DFT results

PbSn$_5$O$_6$ (P4mm) was studied in rev-vdW-DF2, where its mean electron effective mass equals 0.28 electron masses.
ordered In$_{0.25}$Ga$_{0.25}$Al$_{0.5}$P (Pmm2) was studied in DFT-PBEsol, where its calculated smallest direct gap equals 1.518 eV.
InGa$_3$Al$_2$P$_6$ (P3m1) was studied in HSEsol, where its calculated band gap equals 1.79 eV.
NdAuPb (P6$_3$mc) (in the NdAuSn lattice) was studied in DFT-PBEsol, where its density of states within about 0.2 eV of the Fermi level equals 2.101 states/eV per atom, its spin polarisation near the Fermi level equals 87.64 % and its largest spin moment on one atom equals 3.070 μB.
Within DFT-PBEsol, In$_3$Sn$_2$ (Fmmm) (+0.8% (001) biaxial strain) is found to have a volume of 26.1 Å³ per atom.
When PbTe (rock salt, Fm-3m) is measured, the band gap is 0.19 eV (4 K, earlier experiment). lead telluride (Cmcm) was studied in HSEsol, where its calculated band gap equals 0.99 eV.
zinc metatitanate (C2/m) was studied in DFT-PBEsol (remark: doubtful), where its hole mass (harmonic mean over directions) equals 1.245 m_e.
Fe$_5$NiO$_8$ (R-3m) was studied in DFT-PBE (remark: not the ground state; doubtful), where its net magnetic moment equals 1.63 μB per atom.